Computed values

Calculations on D022 Al₃V with BLYP yield a volume of 15.2 Å³ per atom.
Calculations on defect chalcopyrite Ga₂S₄Zn (I4̄) (r2SCAN-optimized structure) with LC-ωPBE yield a computed VBM–CBM gap of 8.51 eV.
Calculations on rock-salt CdO with BEEF-vdW (remark: the same as its TO mode, since it is a metal in this method) yield an ω_LO(Γ) of 228 cm^-1. In the lab, it shows a zone-centre LO phonon of 65.5 meV.
Calculations on CaCl2-type Br₂Ca with GGA-PBE yield a volume of 34.2 Å³ per atom. As measured, it has a volume of 32.74 Å³/atom (diffraction).